Calculated properties

In experiments on MgO3Zn2 (alloy, P63mc), the band gap is 3.99 eV (film, optical transmission). According to PBEsol, MgO3Zn2 [No. 119] has a computed band gap of 1.37 eV.
As measured, Al0.5In0.5P (alloy, F-43m) has a smallest direct gap of 2.61 eV (film, 6e+17 carriers per cm³, p-type cladding layer in laser structure, photoreflectance). According to HSE06@PBE, CuPt-ordered AlInP2 [No. 160] has a computed band gap of 2.09 eV.
At the mBJ level, AlB4N5 [Cm] (at 4 GPa) shows a computed band gap of 3.24 eV.
According to LDA, Cu2Cr2PAs [P4mm] has a computed band gap of 0.00 eV.
According to HSE06, Mg3SSe5Zn3 [No. 156] (fixed Cd3Zn3SSe5 cell) has a computed band gap of 2.73 eV.
When Mg0.5Zn0.5O (alloy) is measured, the band gap is 4.5 eV (film). At the RPBE level, MgZnO2 [P3m1] (-1.5% uniaxial strain along [1-100]) shows a computed band gap of 1.73 eV.
In experiments on unstrained CdTeMoO6 (tetragonal, P-421m), the band gap is 3.59 eV. According to HSE06@PBE, CdTeMoO6 [P-421m] (+2% biaxial strain in the (001) plane, other dimensions held) has a computed band gap of 4.64 eV.
At the PBEsol level, BiLi2NbO6 [No. 148] (6 GPa) shows a computed band gap of 1.47 eV.
According to LDA, GePd2Si [No. 31] (uniaxial strain ε = +3% along [010]) has a computed band gap of 0.00 eV.
According to HSE06@PBE, HgZnS2 [P3m1] (P3m1 order with 25% unlike pairs) has a computed band gap of 1.24 eV.
Measurements on BaCoSO (Cmcm) find a band gap of 1.3 eV (single crystal, 295 K, optical conductivity from reflectance). At the PBEsol level, BaCoSO [Cmcm] (spins alternating (001) planes) shows a computed band gap of 0.00 eV.
At the HSE06 level, InB3N3As [Pmm2] shows a computed band gap of 0.00 eV.
Experiment gives unstrained Cu2O (Pn-3m) a band gap of 2.2 eV (0 K). According to r2SCANh, cuprite (red copper oxide) ((111) biaxial strain, ε = +1.2%) has a computed band gap of 1.53 eV.
According to PBE0, GeHf2O6 [No. 71] has a computed band gap of 3.01 eV.
According to HSE06, NaSrIn3P4 [P-43m] (+1% biaxial strain in the (001) plane) has a computed band gap of 0.89 eV.
At the PBE0 level, MoCrO6 [Amm2] shows a computed band gap of 3.39 eV.
At the PBE level, BeHgS2 [No. 160] shows a computed band gap of 0.82 eV.
According to PBE, Ba2Zr6BCl17 [I4/m] (at 0.5 GPa) has a computed band gap of 1.11 eV.
According to r2SCAN, Hf3O8Ti [No. 123] has a computed band gap of 1.76 eV.
Experimentally, InF3 (R-3c) has a band gap of 8.2 eV. At the PBEsol level, InF3 [Pm-3m] shows a computed band gap of 3.85 eV.
According to WC, L12 Ir3Pa ((001) biaxial strain, ε = +1.2%) has a computed band gap of 0.00 eV.
At the PBEsol level, NiVBiO6 [Cc] (remark: doubtful: the gap is so narrow that the bands may be crossed or inverted) shows a computed band gap of 0.12 eV.
According to vdW-DF-C09, Hg2SeTe [No. 156] has a computed band gap of 0.00 eV.
At the mBJ level, AlGaN4Sc2 [No. 160] (9 GPa) shows a computed band gap of 1.67 eV.